Calculated properties

[an optimally tuned hybrid with spin-orbit coupling] CaAs2O6 (space group P-31m): calculated band gap = 6.82 eV
[HSE06] SrAl9ZrO15(BO3) (space group P63/m): calculated band gap = 7.17 eV
[r2SCAN] La4Ru3 (space group C2/m): calculated band gap = 0.00 eV
[HSE06] double perovskite Ba2MgWO6 (space group Fm-3m): calculated band gap = 4.42 eV
[HSE06] PbCu2O2 (space group C2/c): calculated band gap = 1.83 eV; vs observed: band gap 1.7 eV (powder, optical measurement)
[r2SCAN] Sc2CoIn (space group P4/mmm): calculated band gap = 0.00 eV
[G0W0 with spin-orbit coupling] Mo2TcSe3I (space group P-1): calculated band gap = 1.31 eV
[HSE06] LaAuO2 (space group P63/mmc): calculated band gap = 3.79 eV